DFT results

Within r2SCAN+D3(BJ), a substitutional P impurity at the S site (P_S) in monoclinic MgCu2SiS2Se2 (C2, no. 5) (1 in 8) is found to have a calculated largest eigenvalue gap in the neighborhood of the Fermi level of 1.621 eV and a calculated gap between the highest occupied and lowest unoccupied levels of 0.000 eV. Within DD-RSH-CAM+SOC, Pb6SSe3Te2 (P4mm) is found to have a calculated largest eigenvalue gap in the neighborhood of the Fermi level of 0.225 eV and a calculated gap between the highest occupied and lowest unoccupied levels of 0.225 eV. Within DD-RSH-CAM, a substitutional Co impurity at the B site (Co_B) in cubic BN (F-43m, no. 216) (3.7% Co) (remark: doubtful) is found to have a calculated largest eigenvalue gap in the neighborhood of the Fermi level of 3.683 eV. When undoped BN (zincblende, F-43m) is measured, the band gap is 6.4 eV (300 K, indirect). Within CAM-B3LYP, a neutral O vacancy (V_O) (next to 1 Zn) in rhombohedral CdZn3SnO6 (cadmium zinc tin oxide) (R3m, no. 160) (33-atom cell) is found to have a calculated largest eigenvalue gap in the neighborhood of the Fermi level of 4.599 eV and a calculated gap between the highest occupied and lowest unoccupied levels of 4.599 eV. A substitutional Ta impurity at the W site (Ta_W) (site 2 of 3) in trigonal W3Se2Te4 (P3m1, no. 156) (1 in 12) was studied in DD-r2SCANH (remark: doubtful), where its calculated largest eigenvalue gap in the neighborhood of the Fermi level equals 0.640 eV, its total magnetic moment per cell equals 0.485 μ_B and its maximum spin magnetic moment on a single atom equals 0.063 μ_B. Within WC, a neutral Xe interstitial in MgIn2SnO6 (R3) (40-atom cell) is found to have a calculated largest eigenvalue gap in the neighborhood of the Fermi level of 1.366 eV and a calculated gap between the highest occupied and lowest unoccupied levels of 1.366 eV. Within HSE, a neutral As vacancy (V_As) (site 4 of 6) in triclinic InAl2As3 (indium aluminum arsenide) (P1, no. 1) (24-atom cell) is found to have a calculated largest eigenvalue gap in the neighborhood of the Fermi level of 0.208 eV and a calculated gap between the highest occupied and lowest unoccupied levels of 0.000 eV. Within r2SCANh, orthorhombic Si3CGe2 (C222_1, no. 20) is found to have a calculated largest eigenvalue gap in the neighborhood of the Fermi level of 1.027 eV and a calculated gap between the highest occupied and lowest unoccupied levels of 1.027 eV. orthorhombic HfGeSi2O8 (Immm, no. 71) was studied in GGA-PBEsol, where its calculated largest eigenvalue gap in the neighborhood of the Fermi level equals 2.440 eV and its calculated gap between the highest occupied and lowest unoccupied levels equals 2.440 eV. A substitutional Ir impurity at the Pb site (Ir_Pb) in massicot (PbO) (1 in 16) was studied in DD-RSH-CAM (remark: doubtful: the k-points may have missed a band edge, or a crossing of bands), where its calculated largest eigenvalue gap in the neighborhood of the Fermi level equals 2.435 eV and its calculated gap between the highest occupied and lowest unoccupied levels equals 2.435 eV. As measured, undoped PbO (massicot (β), Pbcm) has a band gap of 2.8 eV (approximate value). Bi substituting for Sn in Cs2SnCl2At2 (I4/mmm) (1 in 5) was studied in DFT-LDA, where its calculated largest eigenvalue gap in the neighborhood of the Fermi level equals 0.920 eV and its calculated gap between the highest occupied and lowest unoccupied levels equals 0.000 eV. Within DSH, Li2InGaTe4 (I-4) is found to have a calculated largest eigenvalue gap in the neighborhood of the Fermi level of 2.919 eV and a calculated gap between the highest occupied and lowest unoccupied levels of 2.919 eV. Within GGA-PBEsol, a substitutional Bi impurity at the Sn site (Bi_Sn) in rhombohedral Ca4Sn3GeN8 (R-3m, no. 166) (1 in 6) is found to have a calculated largest eigenvalue gap in the neighborhood of the Fermi level of 0.655 eV and a calculated gap between the highest occupied and lowest unoccupied levels of 0.000 eV. A neutral Li vacancy in Rb2LiRhH6 (P-3m1) (60-atom cell) was studied in r2SCAN+rVV10, where its calculated largest eigenvalue gap in the neighborhood of the Fermi level equals 2.644 eV and its calculated gap between the highest occupied and lowest unoccupied levels equals 0.504 eV. Within DSH, monoclinic PbS (lead sulfide) (P2_1/m, no. 11) is found to have a calculated largest eigenvalue gap in the neighborhood of the Fermi level of 1.688 eV and a calculated gap between the highest occupied and lowest unoccupied levels of 1.688 eV. Experimentally, PbS (galena, Fm-3m) has a band gap of 0.4 eV. Within HSE, a neutral Rb vacancy (Vac_Rb) (7-fold site) in orthorhombic Rb2LiVO4 (rubidium lithium vanadium oxide) (Cmc2_1, no. 36) (32-atom cell) is found to have a calculated largest eigenvalue gap in the neighborhood of the Fermi level of 4.821 eV, a calculated gap between the highest occupied and lowest unoccupied levels of 0.031 eV, a total magnetic moment per cell of 1 μ_B and a maximum spin magnetic moment on a single atom of 0.205 μ_B. In the lab, Rb2LiVO4 (Cmc21) shows an optical gap of 3.8 eV (at an unstated temperature, by diffuse reflectance, on a polycrystalline sample).